Calculated properties

crystal	symmetry	case	functional	volume [Å³ per atom]	measured
orthorhombic TaWMo	Fmm2, #42	biaxially strained by -1.6% in the (001) plane	DFT-LDA	15.6	-
trigonal LaTiO3	P3m1, #156	-	MACE-MPA-0 (machine-learned potential)	13.6	LaTiO3 (Pm-3m): volume = 12.05 Å³/atom (diffraction)
tetragonal SnSrTa2O6	P4/mmm, #123	-	GGA-PBEsol	13.0	-
monoclinic In2Ga3AlP6	Cm, #8	biaxially strained by +1.6% in the (100) plane	PET-MAD-S 1.6 (machine-learned potential)	22.6	-
orthorhombic Ag3CuIn4	Pmm2, #25	biaxially strained by +0.75% in the (001) plane	r²SCAN	20.4	-
trigonal SnZn3O4	P3m1, #156	-	AM05	13.3	-
tetragonal TaSi2	I4/mmm, #139	-	GGA-PBE	14.8	TaSi2 (P6422): volume = 14.47 Å³/atom (diffraction)
orthorhombic AgCuAs2Te2	Pmn21, #31	-	GGA-PBE	27.6	-
trigonal CdZn2S2Te	P3m1, #156	biaxially strained by +0.5% in the (11-20) plane	PET-OMat-S (machine-learned potential)	25.2	-
monoclinic NaLaScNbO6	C2/m, #12	under uniaxial strain of +2% in the [100] direction	r²SCAN	12.9	-
wurtzite GaN	-	biaxially strained by -1.5% in the (0001) plane	GFN1-xTB (tight binding)	12.7	unstrained GaN (P63mc): volume = 11.52 Å³/atom (diffraction)
rhombohedral Pt3Se4S2	R3, #146	biaxially strained by -1% in the (0001) plane	PBE+D3(BJ)	18.9	-